Computed values

At the PBEsol level, cubic CdF₂ (-3% strain applied along the [110] axis) shows a theoretical band gap E_g of 2.9 eV. In experiments on unstrained CdF2 (Fm-3m), the band gap is 8.0 eV (approximate value).
According to PBEsol, In2AlN2Sb (space group Imm2) has a theoretical band gap E_g of 0.0 eV.
According to PBEsol, MnMg intermetallic (space group #221) (remark: not the ground state) has a theoretical band gap E_g of 0.0 eV.
At the GW (G₀W₀@PBE) level, tetragonal ZrO₂ (-3.6% (110) biaxial strain) shows a theoretical band gap E_g of 5.2 eV. Experiment gives unstrained ZrO2 (tetragonal, P42/nmc) a band gap of 5.78 eV (direct).
At the HSE06 level, BaZnOS (space group Cmcm) (-2% uniaxial strain along [100]) shows a theoretical band gap E_g of 3.4 eV. Experimentally, unstrained BaZnOS (Cmcm) has a band gap of 3.9 eV (powder, diffuse reflectance).
According to WC, CuAl₃ intermetallic (space group #123) has a theoretical band gap E_g of 0.0 eV.
According to PBEsol, the scandium thallium nitride Sc₃TlN (space group #221) has a theoretical band gap E_g of 0.0 eV.
According to HSE06@PBE, a nanosheet of Bi₃SbS₃Te₃ (+1% equibiaxial in-plane strain) has a theoretical band gap E_g of 1.2 eV.
At the LDA level, layered Li2MnO3 (space group C2/m) (at 6 GPa) shows a theoretical band gap E_g of 1.5 eV. Experiment gives Li2MnO3 (C2/m) at ambient pressure a band gap of 2.17 eV (powder, diffuse reflectance).
At the optB88-vdW level, the tungsten sulfide WS₃ (space group #113) shows a theoretical band gap E_g of 1.0 eV.
At the HSE06@PBE level, the indium gallium phosphide In₃GaP₄ (space group #8) shows a theoretical band gap E_g of 1.3 eV. As measured, In0.75Ga0.25P (P63mc) has a band gap of 1.6 eV (nanostructure, 10 K, photoluminescence assigned to band-to-band emission).
According to HSEsol, cubic double perovskite MgSr₂TeO₆ (space group #225) has a theoretical band gap E_g of 4.2 eV.
According to r2SCAN, the lead hafnium titanium sulfide Pb₂HfTiS₆ (space group #25) (under 6 GPa) has a theoretical band gap E_g of 0.7 eV.
According to r²SCAN+D3(BJ), AgAlOSe (space group #25) (under 1.5 GPa) has a theoretical band gap E_g of 0.0 eV.
At the PBE level, Zn₃CTe (space group #47) (under 16 GPa) shows a theoretical band gap E_g of 0.0 eV.
At the TPSS level, the tungsten nitride W₂N (space group #141) shows a theoretical band gap E_g of 0.0 eV.